Simulation summary

AM05+SOC run on rhombohedral PbSnPBi in R3m finished: computed band gap = 0.0 eV
HSE06@PBE run on calcite-type GaBO3 in R-3c finished: computed band gap = 6.1 eV
HSE06@PBE run on monoclinic K₂BiCPO₇ in P2₁/m, +4.5% [100] uniaxial strain finished: computed band gap = 5.4 eV
r²SCAN run on triclinic In₄NPAs₂ in P1, P1 ordering, 58% unlike pairs finished: computed band gap = 0.0 eV
HSE run on rhombohedral Cs₂In₂Br₃F₃ in R3m finished: computed band gap = 3.3 eV
GW (G0W0@PBEsol) run on rocksalt strontium sulphide in Fm-3m, +1% [001] uniaxial strain finished: computed band gap = 4.0 eV [lab value: unstrained SrS (face-centred cubic, Fm-3m): band gap 4.3 eV]
LDA run on tetragonal CaSe₂ in I4/mmm, +2% [001] uniaxial strain finished: computed band gap = 0.0 eV
HSEsol run on CrSe2 in P-3m1 finished: computed band gap = 0.0 eV [lab value: CrSe2 (1H (trigonal prismatic) monolayer, P63/mmc): band gap 0.75 eV (monolayer, film, nanostructure, scanning tunneling spectroscopy)]
GW (G0W0@PBE) run on hexagonal La₂SSe₂ in P-6m2, (10-10) plane strained biaxially by +2.4% finished: computed band gap = 2.0 eV
HSE06@PBE run on SrBi2O6 in P-31m finished: computed band gap = 2.7 eV [lab value: optical gap 2.0 eV (diffuse reflectance)]
GGA-PBE run on trigonal In₂HfZrSi₂ in P-3m1, external pressure of 4 GPa finished: computed band gap = 0.0 eV
GGA-PBEsol run on rhombohedral LaSc₂SbO₆ in R32 finished: computed band gap = 1.1 eV
r²SCAN run on tetragonal HfTiO₄ (hafnium titanate) in P-42₁m, +0.5% [100] uniaxial strain finished: computed band gap = 2.7 eV [lab value: HfTiO4 (orthorhombic, Pbcn): optical gap 3.42 eV (film, as deposited, indirect allowed transition, XPS Hf:Ti 0.48:0.52, optical absorption)]
GGA-PBE run on monoclinic InAl₂P₃ in Cm finished: computed band gap = 1.8 eV
LDA run on monoclinic Pt₃IrGe₂Si₂ in Pm, (010) plane strained biaxially by +1.5% finished: computed band gap = 0.0 eV
PBE+D3(BJ) run on 2H-tungsten diselenide, +1.6% [1-100] uniaxial strain finished: computed band gap = 0.8 eV [lab value: unstrained WSe2 (P63/mmc): band gap 1.21 eV (indirect, bulk)]